BEEF-vdW run on Nb3As (space group Pm-3n, No. 223) finished: volume per atom = 17.0 Å^3/atom; vs observed: Nb3As (P42/n): volume = 17.22 Å³/atom (diffraction)
GGA-PBEsol run on Sr2AgCuS4 (space group C2/m, No. 12) finished: volume per atom = 23.1 Å^3/atom
MACE-MPA-0 (machine-learned potential) run on AuCdAlTe3 (space group Cm, No. 8) finished: volume per atom = 32.9 Å^3/atom
r²SCAN run on Nb2VMo (space group P4/mmm) finished: volume per atom = 16.2 Å^3/atom
r2SCAN0 run on zinc-blende GaSb finished: volume per atom = 28.2 Å^3/atom
TPSS run on Nb2Pd (space group P4/nmm) finished: volume per atom = 17.1 Å^3/atom
r²SCAN run on Ta4Cu (space group Fmmm, No. 69) finished: volume per atom = 16.8 Å^3/atom
GGA-PBEsol run on LiNb3O8 (space group C2/c) finished: volume per atom = 11.4 Å^3/atom; vs observed: LiNb3O8 (P21/c): volume = 11.40 Å³/atom (diffraction)